Crystal & Space group & Functional & Average volume per atom [A^3/atom] & measured \\
\hline
orthorhombic CrSeI & Pmmn, #59 & r2SCAN+rVV10 & 27 & - \\
hexagonal Zn$_3$Co$_2$Ca & P6/mmm, #191 & PBE & 16 & - \\
NaCaSb & Pnma & r²SCAN & 29 & - \\
orthorhombic PdNiK$_2$F$_6$ & Pmn2$_1$, #31 & r2SCAN+U & 14 & - \\
monoclinic TiH (titanium monohydride) & C2/m, #12 & r²SCAN & 10 & - \\
triclinic Co$_2$SbOF$_5$ & P$\bar{1}$, #2 & r2SCAN+U & 13 & - \\
orthorhombic SrZrO$_3$ (strontium zirconate) & Imma, #74 & r2SCAN+U & 14 & SrZrO3 (Pnma): volume 13.79 Å³/atom (diffraction) \\
Mn6Ir2N & P4/mmm & PBE & 12 & - \\